With PBE, we obtain for Ge1 Mg2 O6 Si1 (space group R3, No. 146) (+1.5% biaxial strain in the (0001) plane) a theoretical bandgap energy of 4.65 eV.
With PBEsol, we obtain for C5 Nb2 Ta3 (space group R-3m, No. 166) (+2% uniaxial strain along [11-20], other dimensions held) a density of electronic states g(E) within roughly 0.2 eV on either side of the Fermi level of 0.339 states/eV per atom, a strain-induced change in total energy of 8.237 meV/atom and a uniaxial stress (tension positive) of 11.71 GPa.
With PET-OMat-S+D3(BJ) (machine-learned potential), we obtain for cubic perovskite CsSnF3 (remark: without LO-TO splitting) a highest phonon wavenumber at q = 0 (without LO–TO splitting) of 112 1/cm.
With PBE, we obtain for Cu2 Nb1 O6 Ta1 (space group R3, No. 146) a theoretical bandgap energy of 0.50 eV.
Calculations on Al4 Cu1 Ru1 (space group P4/mmm, No. 123) (+2% biaxial strain in the (001) plane, other dimensions held) with PBEsol yield a density of electronic states g(E) within roughly 0.2 eV on either side of the Fermi level of 0.354 states/eV per atom, a strain-induced change in total energy of 9.528 meV/atom and a mean in-plane stress σ∥ (positive = tensile) of 4.497 GPa.
Calculations on ZrHfGe2Si2 (space group C2) with PBEsol yield a minimum first-shell coordination distance d_min of Si of 2.646 Å and a maximum first-shell Si–neighbour separation r_max of 3.407 Å.
Calculations on Ca2AlNbO6 (space group P4/mmm) with PW91 (remark: doubtful) yield an orientationally averaged effective hole mass (harmonic average) of 1.206 m_0.
Calculations on O1 Sn1 (space group Pmn21, No. 31) (-1% uniaxial strain along [001]) with GLLB-SC yield a theoretical minimum direct band gap of 2.938 eV. When unstrained O1 Sn1 (P4/nmm) is measured, the smallest direct gap is 2.27 eV.
Calculations on Cd3 Hg2 S2 Te3 (space group Cm, No. 8) (+1.5% biaxial strain in the (001) plane) with LDA yield a theoretical bandgap energy of 0.00 eV.
With WC, we obtain for fcc Ca a density of electronic states g(E) within roughly 0.2 eV on either side of the Fermi level of 1.296 states/eV per atom and a mean carrier speed at the Fermi energy of 3.709 10⁵ m/s.
With TPSS, we obtain for C1 Hf3 N4 Ti2 (space group R3m, No. 160) a density of electronic states g(E) within roughly 0.2 eV on either side of the Fermi level of 0.336 states/eV per atom.
With AM05, we obtain for B2 AuZn (space group Pm-3m) (+3% shear strain between [001] and [110]) a theoretical bandgap energy of 0.00 eV. Measurements on unstrained AuZn (CsCl type, Pm-3m) find a band gap of 0 eV (a metal, no gap).
With PET-OMat-S (machine-learned potential), we obtain for Ge4 Si1 (space group C2/m, No. 12) (-0.8% biaxial strain in the (100) plane) a strain-induced change in total energy of 1.376 meV/atom and a mean in-plane stress σ∥ (positive = tensile) of -1.190 GPa.
With PBE, we obtain for GeO2 (space group Ima2) a theoretical minimum direct band gap of 3.829 eV. As measured, GeO2 (rutile, P42/mnm) has a band gap of 4.68 eV (10 K, optical absorption).
With PBE, we obtain for Cr2 Mo1 O9 (space group P4/mmm, No. 123) (at 10 GPa) a theoretical bandgap energy of 0.00 eV.
Calculations on Mo1 Se4 W1 (space group P3m1, No. 156) with r2SCAN+rVV10 yield a mass density of 8.102 g/cm^3, an average nearest-neighbor distance ⟨dNN⟩ of 2.545 Å, an a of 3.299 Å, a c-axis length of 12.95 Å and an avg. NN distance at the Mo site (6 neighbors) of 2.545 Å.
With WC, we obtain for a sheet of TiVO4 (+1.5% uniaxial strain in its plane, at right angles to a shortest lattice vector) a density of electronic states g(E) within roughly 0.2 eV on either side of the Fermi level of 0.510 states/eV per atom, a spin polarization near EF of 99.98 % and a largest local spin magnetic moment μ_spin of 0.774 μB.
Calculations on Zn2ScAl3O8 (space group R-3m) with rigid-ion Morse (force field) yield a mean atomic volume of 10.0 Å3/atom.
With PBEsol, we obtain for Zr2Fe (space group I4/mcm) (+1.12% shear strain between [001] and [110]) a density of electronic states g(E) within roughly 0.2 eV on either side of the Fermi level of 1.007 states/eV per atom, a strain-induced change in total energy of 0.179 meV/atom and a shearing stress of 0.290 GPa.
Calculations on an isolated sheet of Pb1 Se3 Sn1 (-1.2% uniaxial strain in its plane, at right angles to a shortest lattice vector) with PBE (remark: doubtful) yield an electron work function of 5.73 eV.
Calculations on K2TaNbO6 (space group Pmm2) with PBE yield a mean atomic volume of 13.2 Å3/atom.
Calculations on MnTe2 (space group Pa-3) with revPBE yield a total magnetic moment per atom of 0.36 μB/atom.
With GW (G₀W₀@PBE), we obtain for SnHfO4 (space group Cmmm) a theoretical minimum direct band gap of 4.027 eV.
Calculations on Al1 Bi1 O3 (space group R3m, No. 160) with PBE yield a mass density of 8.172 g/cm^3, an average nearest-neighbor distance ⟨dNN⟩ of 1.958 Å, an a of 5.421 Å, a c-axis length of 6.803 Å and an avg. NN distance at the Al site (6 neighbors) of 1.940 Å. When Al1 Bi1 O3 (perovskite, R3c) is measured, the density is 8.201 g/cm³ (from unit-cell volume).